formula & symmetry & case & functional & result & measured \\
\hline
CaCd2P2 & P-3m1 & -1% biaxial strain in the (0001) plane & GGA-PBEsol & lowest ω_opt(Γ) (< 0 if imaginary) 78.91 cm^-1 & - \\
MnSnSr & P4/nmm & P = 1 GPa & GGA-PBEsol & maximum atom-resolved spin moment 3.583 μ_B & - \\
MoZn & I4/mmm & biaxial ε_∥ = +2%, (100) plane & GGA-PBEsol & volume per atom 14.9 Å3/atom & - \\
AlCo3Ti2 & P4/mmm & ε_biax = -2.25% in the (001) plane, all other strains zero & r²SCAN & density of electronic states g(E) within roughly 0.2 eV on either side of the Fermi level 0.390 states/eV per atom; spin polarization near E_F 70.10 %; maximum atom-resolved spin moment 1.212 μ_B & - \\
Ti3Nb2C4 & C2/m & - & GGA-PBEsol & density of electronic states g(E) within roughly 0.2 eV on either side of the Fermi level 0.351 states/eV per atom & - \\
La4CuO7 & C2/m & at 10 GPa & PET-OMat-S (machine-learned potential) & volume per atom 14.2 Å3/atom & - \\
orthorhombic-I HfO2 & Pbca & ε_[100] = -1%, uniaxial & HSE06 & calculated lowest direct band-gap energy E_dir 6.178 eV & unstrained HfO2 (monoclinic, P21/c): smallest direct gap 5.61 eV (powder, 300 K, diffuse reflectance) \\
Cu2GeSe3 & Cmc21 & -0.5% biaxial strain in the (010) plane & GGA-PBEsol & volume per atom 21.2 Å3/atom & unstrained Cu2GeSe3 (Cc): volume 21.48 Å³/atom (293 K, diffraction) \\